SnGe5Si4 in P1 | DFT-HSE06 | formation enthalpy: 0.03 eV/atom
hafnon (hafnium(IV) silicate) | DFT-r2SCAN | formation enthalpy: -3.45 eV/atom [expt.: formation enthalpy -2050 kJ/mol (powder, 298 K, drop solution calorimetry)]
PbBi(OH)Te2·2H2O in Cm | optB86b-vdW | formation enthalpy: -0.79 eV/atom
InBiCsCl6 in F-43m | DFT-r2SCAN | formation enthalpy: -1.40 eV/atom
germanium triphosphide in R-3m | r2SCAN+D4 | formation enthalpy: 0.01 eV/atom
Co8La3 in Im-3m | DFT-r2SCAN | formation enthalpy: 0.05 eV/atom
NaC4 in P-1 | r2SCAN+rVV10 | formation enthalpy: 0.01 eV/atom
SrGeN2 in P21/c | DFT-r2SCAN | formation enthalpy: -0.70 eV/atom